Simulation summary

* Zr4Pd4In2BiSb (I-4): hybrid DFT (HSE06) enthalpy of formation -0.86 eV atom⁻¹
* Mg$_{3}$IrGa$_{3}$Ge$_{2}$ (P31m, #157), Sn incorporated on the Ge sublattice (Sn$_\text{Ge}$), 1-in-6 replacement: vdW-DF2 (remark: doubtful: it includes the strain energy of another functional's geometry) energy of substitution 0.28 eV
* Cu$_{2}$SiTe$_{4}$ (I$\bar{4}$2m, #121), neutral Cu vacancy (V$_\text{Cu}$), 35-atom supercell, referenced to the pure elements: DFT (r2SCAN) ΔE$_{f}$ 0.96 eV
* MnPt14Pd (P4/mmm), neutral Pt vacancy (site 3 of 5), 32-atom cell, from the pure elements: DFT (r2SCAN) ΔE$_{f}$ 1.16 eV
* MgGa (Cmcm), (010) surface, 9.8 Å film: DFT (PBEsol) (remark: doubtful) average DOS within approximately ±0.2 eV of the Fermi level 0.403 states/eV per atom
* monoclinic FeAsO$_{4}$ (P2$_{1}$/c, #14): HISS (remark: not the ground state) maximum atom-resolved spin moment 4.166 μB [lab value: ordered moment 4.01 μB (for Fe, 4.2 K, time-of-flight neutron powder diffraction)]
* TiGe$_{3}$O$_{8}$ (P2/m, #10), neutral O self-interstitial (O$_\text{i}$), 48-atom supercell: hybrid DFT (HSE06) theoretical max. energy gap near E$_{F}$ 3.192 eV, theoretical gap between the highest occupied and lowest unoccupied levels 3.192 eV
* VRuCoSi3 (R3m): r2SCAN+SOC average DOS within approximately ±0.4 eV of the Fermi level 0.545 states/eV per atom